Calculated properties

We ran GW (G0W0@PBE) on Mo4S3Se5 in Pm and found that its theoretical VBM–CBM gap is 1.1 eV. We ran PET-OMat-S (machine-learned potential) on TiCoNiSi6 in I4mm and found that its atomic volume is 14 Å³ per atom. We ran r2SCAN+D3(BJ) on a neutral selenium-on-sulfur antisite defect in Hf3SSe5 in P3m1 (36-atom supercell) and found that its mean outward relaxation of the nearest neighbours around the defect is 0.033 Å and its maximum host-atom displacement is 0.038 Å. We ran HSE06@PBE on indium(III) fluoride in R-3c and found that its theoretical smallest direct gap is 6.296 eV. Measurements on it find a band gap of 8.2 eV. When NiCu2Al in F-43m is calculated with EAM (force field), the bulk elastic modulus is 110 GPa. When the (010) surface of H-LaBO3 in P21/m (7.7 Å film) is calculated with PBE, the electron affinity χ is 2.7 eV. We ran r²SCAN on the neutral titanium vacancy in FeB-type titanium monosilicide in Pnma (32-atom simulation cell, Si-rich chemical potentials) and found that its E_form is 1.9 eV. We ran PBEsol on substitutional aluminum on the germanium site (site 3 of 11) in Ge11Si in P1 (1-in-22 replacement) and found that its unit-cell parameter a is 4.012 Å, its unit-cell parameter b is 6.910 Å, its c is 10.63 Å, its average distance from the dopant site to its 4 nearest neighbors is 2.458 Å and its change in average atomic volume is 0.363 %. When the (100) surface of In3P2As in I-4m2 (8.4 Å film) is calculated with PBE+D4, the valence band maximum below the vacuum level is 5.1 eV. When substitutional nitrogen on the oxygen site in rocksalt lanthanum monoxide (1-in-16 replacement) is calculated with PBEsol, the unit-cell parameter a is 5.108 Å, the average distance from the dopant site to its 6 nearest neighbors is 2.540 Å and the change in average atomic volume is 0.552 %. When a two-dimensional crystal of rhombohedral tungsten disulphide (2L) is calculated with r2SCAN+D3(BJ), the cleavage energy Ecl is 0.5 J m-2. We ran GW (G0W0@PBE) on Be4Te3Se in P-43m and found that its theoretical VBM–CBM gap is 2.7 eV. We ran PET-OMAD-S (machine-learned potential) on Mg3ZnSe3S in Cm and found that its atomic volume is 24 Å³ per atom. When substitutional aluminum on the cadmium site (site 3 of 6) in Cd2SSe in P3m1 (1-in-18 replacement) is calculated with PW91, the theoretical largest gap near EF is 0.589 eV and the theoretical electronic gap between occupied and empty levels is 0.000 eV. When a neutral H interstitial in TiMoS4 in P-6m2 (24-atom cell) is calculated with r2SCAN+D3(BJ), the maximum host-atom displacement is 0.128 Å. We ran r²SCAN on substitutional indium on the zinc site in Li2ZnGe in F-43m (1-in-8 replacement) (remark: doubtful) and found that its density of electronic states g(E) within roughly 0.4 eV on either side of the Fermi level is 0.137 states/eV per atom. When the neutral sulfur vacancy (site 1 of 2) in 4H-zinc sulphide (32-atom simulation cell, Zn-rich chemical potentials) is calculated with SevenNet-l3i5 (machine-learned potential), the E_form is 2.4 eV. We ran SevenNet-l3i5 (machine-learned potential) on SiO2 in C2221 and found that its atomic volume is 16 Å³ per atom. In experiments on SiO2 (C2221), the volume is 15.08 Å³/atom (diffraction). We ran LDA on the neutral yttrium vacancy in YCo2Ge2 in I4/mmm (25-atom cell, μi = μi(pure element)) (remark: doubtful: it includes the strain energy of another functional's geometry) and found that its E_form is 4.3 eV. We ran LDA on SnGe7Si2 in R3m (remark: doubtful: it includes the strain energy of another functional's geometry) and found that its ΔHf is 0.1 eV atom⁻¹. When HfWO5 in Pmm2 is calculated with PBE, the ΔHf is -2.7 eV atom⁻¹. We ran LDA on TaNbW2S5O3 in Cm (remark: doubtful: it includes the strain energy of another functional's geometry) and found that its ΔHf is -1.4 eV atom⁻¹. When the Ga2NAs(100) surface in Pmn21 (film 3.6 angstroms in thickness) is calculated with r²SCAN, the average distance from each atom to its closest neighbor is 1.993 Å, the height difference between the highest and lowest nuclei in the film is 2.952 Å and the shortest interatomic contact is 1.852 Å. When the (100) surface of bridgmanite (MgSiO3) in Pnma (9.9 Å film) is calculated with PBEsol, the valence band maximum below the vacuum level is 6.4 eV.